(100)-oriented orthorhombic MgHg₂Se₃ surface (space group Imm2), 10.8 Å thin film | HSEsol | computed lowest direct bandgap: 1.718 eV
monoclinic Pb₂CdO₂Cl₂ (space group C2/m) | HSE | computed lowest direct bandgap: 3.494 eV
(112̄0)-oriented hexagonal MgPbSSe surface (space group P6̄m2), 7.9 Å thin film | HSE06@PBE | computed lowest direct bandgap: 2.290 eV
(001)-oriented orthorhombic Na₃Ca₂TaO₆ surface (space group Fddd), 14.6 Å thin film | HSE | computed lowest direct bandgap: 3.797 eV
SnSe (space group I4/m) | r²SCAN | computed lowest direct bandgap: 1.543 eV; vs experiment: SnSe (orthorhombic layered Pmcn, Pnma): smallest direct gap = 1.05 eV (300 K, polarised white-light reflection/transmission)
RbNa4I5 (space group C2/m), (010) surface, 6.9 Å film | LDA | computed lowest direct bandgap: 2.921 eV
monoclinic HfTeSe₄ (space group P2/m), free-standing 2D crystal, 3-layer slab | HSE06+D3(BJ) | computed lowest direct bandgap: 1.353 eV
(010)-oriented monoclinic Ga₃Al₂P₄Sb surface (space group Cm), 5.9 Å thin film | HISS | computed lowest direct bandgap: 1.354 eV
HBiSe2O6 (space group Cc), sheet, 3 layers | r2SCAN+D3(BJ) | computed lowest direct bandgap: 3.772 eV
(100)-oriented orthorhombic CuInTe₂ surface (space group Pmn2₁), 8.8 Å thin film | LDA | computed lowest direct bandgap: 0.527 eV; vs experiment: bulk CuInTe2 (chalcopyrite, I-42d): band gap = 0.95 eV (298 K)
triclinic InSe₃ (space group P1), free-standing 2D crystal, 2-layer slab | HSE06+D3 | computed lowest direct bandgap: 1.659 eV
(010)-oriented monoclinic RbSb surface (space group P2₁/c), 7.2 Å thin film | WC | computed lowest direct bandgap: 0.429 eV; vs experiment: bulk RbSb (P212121): band gap = 0.88 eV
TlCdSbBr6 (space group P312), (11-20) surface, 3.6 Å film | HSE | computed lowest direct bandgap: 2.855 eV
KAs2 (space group C2/m), (110) surface, 13.7 Å film | HISS | computed lowest direct bandgap: 1.267 eV
(010)-oriented monoclinic AgZnGaSe₃ surface (space group Cm), 4.0 Å thin film | N12-SX | computed lowest direct bandgap: 2.851 eV
monoclinic KNaTl₂O₂ (space group Cm) | HISS | computed lowest direct bandgap: 2.703 eV | direction-averaged hole mass m_h (harmonic mean): 1.284 m0
AgAlSe2 (space group R-3m) | r2SCAN-L | computed lowest direct bandgap: 1.508 eV; vs experiment: AgAlSe2 (I-42d): band gap = 2.55 eV
Ga3Al2P5 (space group Imm2) | HSEsol | computed lowest direct bandgap: 2.313 eV
(112̄0)-oriented rhombohedral Cd₄ZnSe₂Te₃ surface (space group R3m), 4.4 Å thin film | AM05 | computed lowest direct bandgap: 2.303 eV
(001)-oriented monoclinic LaBiO₄ surface (space group C2/c), 8.3 Å thin film | HSE | computed lowest direct bandgap: 2.423 eV
Na₃Ba₃AsSb₂, film, in (101̄0) orientation,, thickness: approx. 7 Å, indexing: ordered cell | HSE | computed lowest direct bandgap: 0.738 eV
tetragonal Ti₂Pt₂GaSb (space group I4̄2d) | HSE | computed lowest direct bandgap: 1.421 eV
(101̄0)-oriented rhombohedral ordered Hg₀.₅Zn₀.₅O surface (space group R3̄m), 5.5 Å thin film | GGA-PBEsol (remark: doubtful: the gap is so narrow that the bands may be crossed or inverted) | computed lowest direct bandgap: 0.022 eV
Ba2SeTe (space group Pmmn), (010) surface, 16.9 Å film | HSE | computed lowest direct bandgap: 2.383 eV